First-principles data

We ran vdW-DF2 on tetragonal GaFeLa2C in P4/mmm and found that its average volume per atom is 23 Å3/atom.

We ran PET-OMat-S (machine-learned potential) on monoclinic Sc4PSeS2 in P2/m and found that its average volume per atom is 19 Å3/atom.

We ran BEEF-vdW on trigonal Co8MoWNb2 in P3m1 (remark: doubtful: a missing or small moment may come from starting with too little spin, or none) and found that its average volume per atom is 12 Å3/atom.

We ran DFT (PBEsol) on rhombohedral NaCl3 in R-3m (uniaxial strain ε = +1% along [1-100]) and found that its average volume per atom is 29 Å3/atom.

We ran PET-MAD-S 1.6 (machine-learned potential) on orthorhombic ZnMgCd6S6Se2 in Fmm2 (+2.4% isotropic strain within the (010) plane) and found that its average volume per atom is 26 Å3/atom.

When tetragonal Cr4W in I4/m is calculated with DFT (PBEsol), the average volume per atom is 12 Å3/atom.

We ran DFT (r2SCAN) on tetragonal Al2CuMo in P4/mmm (-2.4% isotropic strain within the (100) plane) and found that its average volume per atom is 14 Å3/atom.

We ran MACE-MPA-0 (machine-learned potential) on tetragonal Ru2Sr3S7 in I4/mmm and found that its average volume per atom is 22 Å3/atom.

We ran PET-OMat-S (machine-learned potential) on hexagonal Co2Ge and found that its average volume per atom is 12 Å3/atom.

We ran hybrid DFT (HSE06) on cubic VKBr6 in F-43m and found that its average volume per atom is 36 Å3/atom.

We ran r2SCANh on tetragonal AgNa2RbO2 in I4/mmm and found that its average volume per atom is 18 Å3/atom.

In experiments on unstrained WC (P-6m2), the volume is 10.32 Å³/atom (diffraction). We ran HSEsol on hexagonal WC (uniaxial strain ε = -2.4% along [1-100]) and found that its average volume per atom is 10 Å3/atom.